| Formula | Space group | System | Functional | Remark | Result | expt. |
|---|---|---|---|---|---|---|
| Rh3Zn2In | P4/mmm | - | r2SCAN | - | lattice constant a 3.070 Å; lattice constant c 9.121 Å; density 10.71 g/cm³; mean distance to the nearest neighbour 2.629 Å | - |
| Sc2TiGa | P4/mmm | lattice fixed to that of Sc2HfGa | r2SCAN | - | density of states within about 0.2 eV of the Fermi level 0.985 states/eV per atom; mean Fermi velocity 2.846 10⁵ m/s; Drude plasma energy (mean over directions) 3.616 eV; Drude plasma energy (in the basal plane) 4.076 eV; Drude plasma energy (along c) 2.450 eV; resistivity times mean free path, ρλ (mean over directions) 12.70 10⁻¹⁶ Ω m² | - |
| TiSe2 | I41/amd | - | WC | - | calculated band gap 0.00 eV | TiSe2 (1T, normal (undistorted) phase, P-3m1): band gap 0.08 eV (single crystal, ARPES) |
| HfTi2Ga | Pmmm | - | PBEsol | - | volume 17.0 Å³/atom | - |
| Cr5S4 | I4/m | - | r2SCAN+rVV10 | not the ground state | density of states within about 0.2 eV of the Fermi level 0.540 states/eV per atom; spin polarisation near the Fermi level 56.36 %; largest spin moment on one atom 3.675 μB | - |
| RbGaBiH | P3m1 | - | r2SCAN+D3(BJ) | doubtful: the gap is so narrow that the bands may be crossed or inverted | calculated band gap 0.12 eV | - |
| zinc blende ZnO | - | -2.4% [110] uniaxial strain | PBEsol | - | lowest optical phonon at the zone centre (negative if imaginary) 381.5 cm⁻¹ | - |
| Cd3PbSTe3 | P3m1 | lattice fixed to that of Cd3HgSTe3 | PBEsol | - | calculated smallest direct gap 1.046 eV | - |
| InAl3SbAs3 | P3m1 | biaxially strained by -3% in the (10-10) plane | HSE06 | - | lattice constant c 13.30 Å; density 4.543 g/cm³; mean distance to the nearest neighbour 2.461 Å; shortest distance from Al to its first shell of neighbours 2.417 Å; longest distance from Al to its first shell of neighbours 2.588 Å; strain normal to the (10-10) plane 2.102 % | - |
| ordered Hf0.5Zr0.5Ga | Amm2 | - | r2SCAN | - | lattice constant a 3.799 Å; lattice constant b 3.918 Å; lattice constant c 10.13 Å; density 9.012 g/cm³; mean distance to the nearest neighbour 2.654 Å | - |
| SrMo2O4 | I41/amd | - | PBEsol | - | volume 12.3 Å³/atom | - |
| Ge2S3 | R-3 | - | rVV10 | - | energy of formation -0.26 eV/atom | - |
| C2SbO3 | C2/m | - | r2SCAN+D3(BJ) | - | energy of formation -0.90 eV/atom | - |
| InGa3Sb3As | Pm | - | PBEsol | - | bulk modulus 52 GPa | - |
| In2ScAlO6 | R-3 | - | HSE06 | - | calculated smallest direct gap 4.042 eV | - |
| ScInAu2O6 | P2/m | - | SevenNet-0 (machine-learned potential) | - | lowest optical phonon at the zone centre (negative if imaginary) 61.83 cm⁻¹ | - |